Computed values

When ordered In0.8Ga0.2N in R-3m, #166 is calculated with DFT (PBEsol), the Hill shear modulus is 87.23 GPa, the polycrystalline Young's modulus (Hill) is 226.2 GPa, the C11 is 302.7 GPa, the C12 is 154.7 GPa and the C13 is 96.28 GPa.
We ran r2SCAN+SOC on Pd3Pt5B4 in Cm and found that its electronic density of states near the Fermi level (within about 0.4 eV) is 0.260 states/eV per atom and its ΔH_mix relative to Pd2B (Pnnm) and Pt2B (Pnnm) is -25.80 meV atom⁻¹.
When ScZnAlO4 in Imma, #74 is calculated with DFT (PBEsol), the Hill shear modulus is 85.86 GPa, the polycrystalline Young's modulus (Hill) is 221.3 GPa, the ν_VRH is 0.289, the polycrystalline P-wave velocity is 8.010 km s⁻¹ and the transverse sound velocity vt of the polycrystalline aggregate is 4.364 km s⁻¹.
We ran HSE06+BSE on calcium hexafluorotitanate (CaTiF6) in Fm-3m, #225 and found that its Eb^exc of the direct-exciton ground state is 3.778 eV, its spectral position of the lowest-energy bright exciton is 4.525 eV and its BSE refractive index at 589 nm is 1.563.
When ordered GeS0.5Se0.25Te0.25 in Cm, #8 is calculated with MACE-MPA-0 (machine-learned potential) (remark: without LO-TO splitting), the highest Γ-point phonon frequency is 245 cm^-1.
When BaSrAgBi in F-43m, #216 (pressure: 4 GPa) is calculated with HSE06 hybrid DFT, the calculated bandgap energy is 0.16 eV.
When ScSnSbTe4 in R3m, #160 (-2% [0001] uniaxial strain) is calculated with rVV10, the min. optical phonon freq. at Γ (imag. as negative) is 33.11 cm^-1.
We ran SG4 on RbLi2ScAs2 in P-3m1, #164 (using the RbLi2ScSb2 cell parameters) and found that its calculated minimum vertical band gap is 0.791 eV.
We ran AM05+U on ordered ZnS0.4Se0.2Te0.4 in I-4m2, #119 and found that its calculated bandgap energy is 1.28 eV.
We ran PET-OMat-S (machine-learned potential) on MnAl5 in P-62m, #189 (biaxially strained by +0.5% in the (0001) plane) (remark: without LO-TO splitting) and found that its highest Γ-point phonon frequency is 410 cm^-1.
We ran r2SCAN meta-GGA on SrCa2Se3 in P-3m1 and found that its Debye temperature from elastic wave velocities is 313.7 K.
We ran HSE06+D3(BJ) on YBiO2I2 in P4mm, #99 and found that its C13 is 19.07 GPa, its C33 is 39.07 GPa, its C44 is 19.42 GPa and its ν_VRH is 0.223.
Experimentally, unstrained ZrGeO4 (I41/a) has a volume of 10.41 Å³/atom (diffraction). When ZrGeO4 in I41/amd (-0.5% biaxial strain in the (001) plane) is calculated with rigid-ion Morse (force field), the average volume per atom is 11.7 A^3/atom.
When K2ZrTeO6 in Fm-3m, #225 is calculated with LDA+U, the ν_VRH is 0.233, the polycrystalline P-wave velocity is 7.992 km s⁻¹, the transverse sound velocity vt of the polycrystalline aggregate is 4.718 km s⁻¹ and the Debye temperature from elastic wave velocities is 668.6 K.
When MgBeZn2Te4 in R3m, #160 is calculated with PET-OMAD-S (machine-learned potential), the min. optical phonon freq. at Γ (imag. as negative) is 32.12 cm^-1.
We ran CAM-B3LYP on wurtzite indium nitride (+4.5% [1-100]/[0001] shear strain) and found that its strain energy is 6.412 meV atom⁻¹ and its shear stress is 2.892 GPa.
When ScCo4Zn in F-43m is calculated with r2SCAN meta-GGA, the cell parameter a is 6.761 Å, the D_calc is 7.438 g/cm3, the average nearest-neighbor distance ⟨dNN⟩ is 2.527 Å, the shortest bond length from Zn to its first coordination sphere is 2.803 Å and the longest Zn bond length in the first coordination shell is 2.928 Å.
When ordered Mo0.5W1.5N in Pmm2, #25 is calculated with DFT (PBEsol), the electronic density of states near the Fermi level (within about 0.4 eV) is 0.358 states/eV per atom, the highest zone-center phonon frequency of the computed cell is 591.0 cm^-1 and the ΔH_mix relative to Mo2N (Pmmn) and W2N (Pmmn) is 3.322 meV atom⁻¹.
When lithium oxide (Li2O) in Fm-3m, #225 (-1% [001] uniaxial strain) is calculated with r2SCAN meta-GGA, the strain energy is 0.686 meV atom⁻¹ and the σ_uniaxial (tensile > 0) is -1.953 GPa.
We ran rVV10 on GeSbTe3 in P2_1/m, #11 (pressure: 1 GPa) (remark: doubtful) and found that its electronic density of states near the Fermi level (within about 0.2 eV) is 0.628 states/eV per atom.
When LaZnCu4 in F-43m, #216 (using the LaAuCu4 cell parameters) is calculated with DFT (PBEsol), the electron-phonon resistivity at 300 K is 32.7 μΩ-cm.
We ran HSE06 hybrid DFT on SrMg2H6 in P-31m, #162 and found that its min. optical phonon freq. at Γ (imag. as negative) is 116.1 cm^-1.
We ran r2SCAN+rVV10 on D022 VPd3 in I4/mmm (+3% shear strain between [100] and [001]) and found that its calculated bandgap energy is 0.00 eV.
When In7NAs6 in R3m, #160 is calculated with PET-OMat-S (machine-learned potential), the C44 is 22.48 GPa, the ν_VRH is 0.299, the theoretical Vickers hardness (Hv, empirical model) is 3.640 GPa, the polycrystalline P-wave velocity is 3.931 km s⁻¹, the transverse sound velocity vt of the polycrystalline aggregate is 2.105 km s⁻¹ and the Debye temperature from elastic wave velocities is 231.5 K.